Simulation summary

AsLi₂S₄Sc in C2/m, monoclinic by LDA -> calculated minimum direct energy gap 1.778 eV
Cd₂MgO₄Zn in P3m1, trigonal by r2SCAN -> calculated minimum direct energy gap 0.784 eV
Re3S4Cl in P-1, +3% biaxial strain in the (001) plane, other dimensions held by PBE0@PBE -> calculated minimum direct energy gap 2.809 eV
MgO₆Zn₅ in P31m, trigonal by r2SCAN -> calculated minimum direct energy gap 1.615 eV
PtSe₄Sn, two-dimensional (2D) nanosheet, under an in-plane biaxial strain of +0.75% by PBE -> calculated minimum direct energy gap 1.339 eV
Pb2TiSnO6 in Amm2 by PBE0 -> calculated minimum direct energy gap 3.939 eV
Li8SiO6 in P63cm by HSE06 -> calculated minimum direct energy gap 6.728 eV
AlInO₃ in P6₃/mmc, hexagonal by r2SCAN -> calculated minimum direct energy gap 3.363 eV
ordered WS₁.₅Se₀.₅, two-dimensional (2D) nanosheet by HSE06@PBE -> calculated minimum direct energy gap 2.364 eV
PbAl2ZrO6 in P4/mmm by SCAN -> calculated minimum direct energy gap 3.077 eV
ordered Zr₀.₅Ti₀.₅O₂ in I4₁/amd, tetragonal, biaxially strained by +1.5% in the (100) plane, cell otherwise fixed by LDA -> calculated minimum direct energy gap 3.136 eV [expt.: unstrained Zr0.5Ti0.5O2 (alloy, Pbcn): band gap 3.65 eV (diffuse reflectance at room temperature)]
B₆N₅P in R3, rhombohedral by GLLB-SC -> calculated minimum direct energy gap 5.805 eV